{"formula": "NiPt3Si4", "sg": "Pm", "xc": "MACE-MPA-0 (machine-learned potential)", "lowest zone-centre optic mode frequency (negative when imaginary) [1/cm]": 47.24}
{"formula": "ordered NiGe0.5Si0.5", "sg": "Pmn21", "case": "+1.5% isotropic strain within the (001) plane", "xc": "PBE", "distance from Ge to its farthest first-shell neighbor [Å]": 2.828, "relative change in the (001) interplanar spacing [%]": -1.715}
{"formula": "InSb (indium(III) antimonide)", "case": "at the lattice parameters of GaSb", "observed": "unstrained InSb (F-43m): shear modulus 22.1 GPa (isotropic average of measured elastic constants), C11 66.69 GPa (300 K, ultrasound), C12 36.45 GPa (single crystal, 300 K); unstrained InSb (cubic, F-43m): C44 30.2 GPa (single crystal, 298 K); unstrained InSb (zincblende, F-43m): Young's modulus 61.9 GPa (isotropic polycrystal average)", "xc": "LDA", "Voigt–Reuss–Hill shear modulus [GPa]": 17.71, "isotropic Young's modulus in the Voigt–Reuss–Hill (VRH) scheme [GPa]": 50.37, "elastic stiffness c11 [GPa]": 121.6, "elastic stiffness c12 [GPa]": 100.6, "elastic stiffness c44 [GPa]": 25.11}
{"formula": "BaMoS3", "sg": "P63/mmc", "xc": "PBEsol", "formation energy per atom [eV/atom]": -1.3}
{"formula": "ordered Ba0.25Ca0.75O", "sg": "C2/m", "case": "-0.75% isotropic strain within the (010) plane", "xc": "PBEsol", "cell parameter a [Å]": 11.54, "b-axis length [Å]": 3.503, "length of lattice vector c [Å]": 6.139, "density ρ [g/cm^3]": 4.372, "mean nearest-neighbor separation [Å]": 2.368, "min. Ba–1NN distance [Å]": 2.601}
{"formula": "InGa2P3", "sg": "P63mc", "case": "on the lattice of InGa2As3", "xc": "PBE", "mean nearest-neighbor separation [Å]": 2.519, "average of the 4 shortest interatomic distances from the P site [Å]": 2.557}
{"formula": "SiCO4", "sg": "C2", "xc": "PBE", "remark": "doubtful: it includes the strain energy of another functional's geometry", "formation energy per atom [eV/atom]": -1.8}
{"formula": "Fe8CuNi3", "sg": "P-3m1", "xc": "r2SCAN", "atomic volume [Å³/atom]": 12}